DFT results

| Formula | Symmetry | Theory | Remark | Magnetization M [μB per atom] | experimental value |
|---|---|---|---|---|---|
| Ti3AlN | Cmcm, #63 | r2SCAN meta-GGA | - | 0.00 | - |
| Mg11Mn2O13 | Immm, #71 | r²SCAN+U | - | 0.00 | - |
| Bi3InTe6 | R3m, #160 | HSE06+D3 | - | 0.00 | - |
| MgZn4S5 | I-4 | r²SCAN+rVV10 | - | 0.00 | - |
| YHf2N3 | P63/mmc, #194 | r2SCAN meta-GGA | - | 0.00 | - |
| Au4Tl2Si | C2/m, #12 | r2SCAN meta-GGA | - | 0.00 | - |
| ErMn6Sn6 | P6/mmm | r2SCAN meta-GGA | 4f moments left out | 0.00 | saturation moment per atom = 0.3 μB (4.2 K, high-field free-powder magnetisation) |
| GaAlN2 | P3m1, #156 | r2SCAN meta-GGA | - | 0.00 | - |
| NbMoC | Fdd2, #43 | r2SCAN meta-GGA | - | 0.00 | - |
| La2GeCl2 | P-3m1 | r2SCAN meta-GGA | - | 0.00 | - |
| PbCu2O2 | C2/c | r2SCAN meta-GGA | - | 0.00 | - |
| Sc7Ge2Te2 | Imm2, #44 | DFT (PBEsol) | - | 0.00 | - |